Calculated properties

| Compound | Symmetry | Case | measured | Theory | Remark | Result |
|---|---|---|---|---|---|---|
| Mo | Im-3m | Pd substituting for Mo, 1 in 32 | - | r2SCAN+SOC | doubtful | substitutional energy 0.94 eV |
| TiTa₆W₅ | Immm, No. 71 | - | - | r²SCAN | - | near-Fermi-level density of states (DOS, window half-width ≈ 0.4 eV) 0.846 states/eV per atom |
| Nb₂Pd₉Zn | P4/mmm, No. 123 | neutral palladium-on-niobium antisite (PdNb), relative to the pure elements, supercell of 24 atoms | - | HSE | doubtful: it includes the strain energy of another functional's geometry | formation enthalpy 1.65 eV |
| Ir₃Ge | I4/mcm, No. 140 | - | - | HSE | - | near-Fermi-level density of states (DOS, window half-width ≈ 0.4 eV) 0.414 states/eV per atom |
| Co₄PtNi₃ | R3m, No. 160 | - | - | EAM (force field) | without LO-TO splitting | highest optical phonon frequency at Γ 311 cm-1 |
| ZrAlMoN3 | I4mm | (110) surface, 8.6 Å film | - | GGA-PBEsol | - | surface formation energy 1.21 J/m2 |
| MgSn₄Se₅ | C2/m, No. 12 | iodine incorporated on the selenium sublattice (ISe) (site 2 of 3), site fraction 1/15 | - | r²SCAN | - | near-Fermi-level density of states (DOS, window half-width ≈ 0.4 eV) 0.147 states/eV per atom |
| Zr3ZnIn2 | P4/mmm | (110) surface, 6.5 Å film | - | HSE | doubtful: it includes the strain energy of another functional's geometry | surface formation energy 1.49 J/m2 |
| In₅Sn₆ (110) surface | C2/m, No. 12 | 10.8-Å-thick slab | - | SOGGA | - | near-Fermi-level density of states (DOS, window half-width ≈ 0.2 eV) 0.448 states/eV per atom |
| LaPdCd | P-62m | (10-10) surface, 6.6 Å film | - | HSE | - | calculated bandgap 0.00 eV |
| RbBiF₆ (112̄0) surface | R3̄, No. 148 | 7.8-Å-thick slab | - | HISS | - | calculated bandgap 6.47 eV |
| YRhPtSi₂ | Cmme, No. 67 | lutetium incorporated on the yttrium sublattice (LuY), site fraction 1/6 | - | r2SCAN+SOC | - | near-Fermi-level density of states (DOS, window half-width ≈ 0.4 eV) 0.320 states/eV per atom |
| ordered Ba₀.₅Sr₁.₅PdAg₃Ga₄ | Fmm2, No. 42 | - | - | PET-MAD-S 1.6 (machine-learned potential) | - | atomic volume 21.8 Å^3/atom |
| Zr₂FeSi₂ | P4/mbm, No. 127 | - | - | PBEsol+DMFT | - | maximum dynamically screened moment of a d shell in the paramagnetic state 0.609 μ_B; max. d-shell μ_inst 1.838 μ_B; quasiparticle mass enhancement factor m*/m_b 1.631 |
| UIr2Ge2 | P4/nmm | (100) surface, 4.1 Å film | - | PET-OMat-S (machine-learned potential) | not the ground state | surface formation energy 1.03 J/m2 |
| Sc₂TeSeCl₂ | C2/c, No. 15 | - | - | rev-vdW-DF2 | - | excess enthalpy over a mechanical mixture of Pmmn ScSeCl and Pmmn ScTeCl 8.064 meV atom⁻¹ |
| Zr₂Ir₆B (111) surface | Fm3̄m, No. 225 | 18.6-Å-thick slab | - | HSE | doubtful: it includes the strain energy of another functional's geometry | surface formation energy 2.67 J/m2 |
| LiO (112̄0) surface | P6̄m2, No. 187 | 4.7-Å-thick slab | bulk LiO (P63/mmc): optical gap 3.0 eV (powder, 295 K, UV/Vis diffuse reflectance) | r2SCAN+D4 | - | calculated minimum vertical band gap 2.427 eV |
| D03 Fe₃Si | - | vanadium incorporated on the silicon sublattice, site fraction 1/8 | - | r²SCAN | doubtful | near-Fermi-level density of states (DOS, window half-width ≈ 0.4 eV) 0.739 states/eV per atom; spin polarization ratio near the Fermi energy -40.88 %; total spin moment per cell 51.44 μ_B; largest atomic spin magnetic moment 2.729 μ_B |
| orthorhombic YFeO₃ (001) surface | - | 5.1-Å-thick slab | - | HSE | doubtful: the run may have ended in a false, metastable or unconverged electronic or spin state | ionization potential (IP) 6.03 eV |
| A-site-ordered perovskite EuCu₃Mn₄O₁₂ | - | chromium incorporated on the manganese sublattice (CrMn), site fraction 1/8 | - | GGA-PBEsol | not the ground state | substitutional energy -0.65 eV |
| Co₃Ni₃Cu₄ | P3m1, No. 156 | - | - | HSE12s | doubtful: the cells may be in different spin or electronic states, so their differences needn't come from the stated change | near-Fermi-level density of states (DOS, window half-width ≈ 0.4 eV) 0.274 states/eV per atom; spin polarization ratio near the Fermi energy -21.91 %; largest atomic spin magnetic moment 2.192 μ_B |
| Zr2Co2Au | P4/mbm | neutral Zr vacancy, 30-atom cell, from the pure elements | - | MACE-MPA-0 (machine-learned potential) | - | formation enthalpy 3.50 eV |
| YRh4B4 | P42/nmc | Ga substituting for B, 1 in 16 | - | N12 | - | near-Fermi-level density of states (DOS, window half-width ≈ 0.4 eV) 0.414 states/eV per atom |